Calculated properties

TaVO5 (space group P2/m), at 5 GPa / r2SCAN / longest distance from O to its first shell of neighbours 2.078 Å / change in volume -4.667 %
TaNO (space group C2/m), +0.8% uniaxial strain along [100] / MACE-MPA-0 (machine-learned potential) / volume 13.9 Å³ per atom; vs observed: unstrained TaNO (C2/m): volume = 13.51 Å³/atom (diffraction)
SiWO₅ (space group #107) / LDA+U (remark: doubtful) / electron effective mass 1.06 electron masses
CsCl-type PdIn / PBE / mean distance to the nearest neighbour 2.857 Å / lattice constant a 3.299 Å / mean distance from the Pd site to its 8 nearest neighbours 2.857 Å; vs observed: a = 3.25 Å (B2)